cesium thorium chloride CsThCl₅ (space group Pnma) | r²SCAN+rVV10 | average volume per atom 35.8 Å3/atom
zinc tin sulfide Zn₂SnS₄ (space group I4̄2m) | DD-r²SCANH with spin-orbit coupling | calculated E_g 3.23 eV
neodymium titanium antimonide NdTi₃Sb₄ (space group Fmmm) | DFT (PBE) | heat of formation -0.70 eV atom⁻¹
CsCl-type ScAl(110) | r2SCAN meta-GGA | electron work function 3.74 eV
manganese zinc arsenide MnZnAs (space group P2₁/m) | r2SCAN meta-GGA | largest local moment 3.51 μB | saturation magnetic polarisation J_s 0.00 T | modulus of the electron spin polarization P(E_F) 0.0 % | FM stabilisation energy against the most favourable competing order -48 meV per magnetic atom
Hf-Pd compound Hf₂Pd₃ (space group P4/mmm) | r2SCAN meta-GGA | average volume per atom 18.0 Å3/atom
Na₂TeI₆ (space group P3̄1m) | a fit to the RPA's screening (on r²SCAN's bands) | inverse screening radius 1.10 Å⁻¹
SrCdSi2O6 (space group C2/c) | r2SCAN meta-GGA | heat of formation -2.80 eV atom⁻¹
strontium cerium scandium oxide SrCeSc₂O₆ (space group Pmc2₁), U: 5, valence: 4 | r²SCAN+U, with Ce⁴⁺ and U = 5 eV | r2SCAN+U band gap including 4f electrons 2.25 eV
potassium copper thorium selenide KCuThSe₃ (space group Cmcm) | HSE06 hybrid DFT | calculated E_g 2.49 eV
CoPd3 (space group P63/mmc) | r2SCAN meta-GGA | mass density 11.08 g cm⁻³ | energy relative to competing phases 55 meV per atom | cohesive energy of the solid 4.22 eV atom⁻¹ | Fermi-level density of states 1.14 per eV per atom
lithium copper fluoride LiCuF₄ (space group P2₁/c) | r²SCAN+rVV10 | calculated E_g 1.07 eV
Ti2ReTc (space group Fm-3m) | r2SCAN meta-GGA | average volume per atom 14.9 Å3/atom
CoThI5Br (space group P21) | r²SCAN+U | heat of formation -1.07 eV atom⁻¹
USeS (space group P4/nmm) | r2SCAN meta-GGA | heat of formation -1.64 eV atom⁻¹
ordered NiSe₀.₅S₀.₅ (space group P6̄m2) | DFT (PBE) | calculated E_g 0.00 eV
thallium indium sulfide Tl₃InS₄ (space group P3̄m1), start: r²SCAN | GW (G0W0@r²SCAN) | calculated E_g 0.60 eV
lead lutetium niobium oxide Pb₂LuNbO₆ (space group R3), compare: mixture | LDA against the same mixture | energy above the competing phase assemblage in the local-density approximation 20 meV per atom
potassium lutetium selenide KLuSe₂ (space group I4₁/amd), spin-paired calculation | r2SCAN meta-GGA | mass density 5.66 g cm⁻³ | cohesive energy of the solid 4.36 eV atom⁻¹
calcium rhodium silicide CaRh₃Si₂ (space group Imma), spin-paired calculation | r2SCAN meta-GGA | mass density 7.07 g cm⁻³ | cohesive energy of the solid 5.62 eV atom⁻¹ | Fermi-level density of states 0.344 per eV per atom
Cs₂UO₂Cl₄ (space group C2/m) | r2SCAN meta-GGA | net magnetization 0.00 Bohr magnetons per atom
rubidium lithium beryllium fluoride RbLiBeF₄ (space group P3) | r2SCAN meta-GGA | r2SCAN-calculated ε_inf 1.93
silver vanadium oxide Ag₃VO₄ (space group I4̄2m) | r2SCAN meta-GGA | average volume per atom 15.2 Å3/atom [experiment: Ag3VO4 (C2/c): volume 14.55 Å³/atom (153 K, diffraction)]
Ti2Ag3 (space group I4/mmm), no spin | r2SCAN meta-GGA | heat of formation -0.04 eV atom⁻¹
V-Mo-Mn compound VMoMn (space group I4mm) | r2SCAN meta-GGA | heat of formation -0.03 eV atom⁻¹
copper manganese sulfide Cu₃MnS₄ (space group P4̄3m) | r2SCAN meta-GGA | calculated minimum direct band gap 0.34 eV
NbNS (space group Pmmn) | r²SCAN+D3 | mass density 4.48 g cm⁻³
BiSbBr2 (space group C2/m) | HSE06 hybrid DFT | calculated minimum direct band gap 1.04 eV
Na₃BO₃ (space group Pmmn) | r2SCAN meta-GGA | heat of formation -2.11 eV atom⁻¹
Nb-Mo-Be compound NbMoBe₄ (space group P3̄m1) | r2SCAN meta-GGA | heat of formation -0.28 eV atom⁻¹
Mn8Fe3Ni5 (space group Pm-3m) | r2SCAN meta-GGA | net magnetization 2.12 Bohr magnetons per atom
Li6ZnGe2 (space group P-6m2), no spin | r2SCAN meta-GGA | mass density 3.15 g cm⁻³ | cohesive energy of the solid 2.43 eV atom⁻¹ | Fermi-level density of states 0.12 per eV per atom